Computed values

LiCu2Au [No. 119], under biaxial strain of +1.6% in the (110) plane by DFT-r2SCAN -> density of states N(E) averaged over approximately EF ± 0.2 eV 0.251 states/eV per atom, Fermi-surface average of vF 10.25 10⁵ m/s, energy difference ΔE with respect to the unstrained lattice 4.110 meV per atom, half-trace of the in-plane stress tensor (compression negative) 3.064 GPa
Ag2Au8NbTa [No. 123], -0.75% [001] uniaxial strain by DFT-PBEsol (remark: doubtful) -> energy difference ΔE with respect to the unstrained lattice 0.091 meV per atom
InAu6Ge [No. 47] by DFT-PBEsol -> density of states N(E) averaged over approximately EF ± 0.4 eV 0.338 states/eV per atom, E − E(I4/mmm ordering) 7.563 meV per atom
wolframite-type WMgO4 by DFT-HSE06 -> electron effective mass 2.20 m₀
FeMn [No. 65], under biaxial strain of -1.2% in the (010) plane by HSE12s -> theoretical Eg 0.00 eV
rock salt InAs by DFT-PBEsol -> density of states N(E) averaged over approximately EF ± 0.2 eV 0.560 states/eV per atom, Fermi-surface average of vF 8.594 10⁵ m/s, VRH shear modulus G 29.26 GPa, Hill Young's modulus EH 77.46 GPa, stiffness matrix element C12 32.76 GPa, stiffness matrix element C44 17.13 GPa [measured: InAs (F-43m): shear modulus 29.5 GPa (isotropic average of measured elastic constants), Young's modulus 74 GPa]
CoSi2 [No. 58] by PET-OMat-S (machine-learned potential) -> average volume per atom 13.2 Å^3/atom [measured: CoSi2 (Fm-3m): volume 12.87 Å³/atom (diffraction)]
Hf3Ba4O10 [No. 139] by DFT-r2SCAN -> average volume per atom 15.3 Å^3/atom
fcc Cr by DFT-HSE06 -> density of states N(E) averaged over approximately EF ± 0.2 eV 1.149 states/eV per atom, Fermi-surface average of vF 4.781 10⁵ m/s, energy relative to bcc 624.2 meV per atom
IrCo2Ni2Si10 [R3m] by MACE-MPA-0 (machine-learned potential) (remark: without LO-TO splitting) -> maximum zone-center phonon frequency (no LO-TO splitting) 359 1/cm
Sc4Ag2LiAl [R-3m] by DFT-r2SCAN -> ΔHf -0.23 eV per atom
Ti5N4 [I4/m] by PBEsol+DMFT -> largest screened d-shell local moment in the paramagnetic phase 0.165 Bohr magnetons, largest instantaneous d-shell moment m_inst 1.529 Bohr magnetons, mass enhancement m*/m 1.191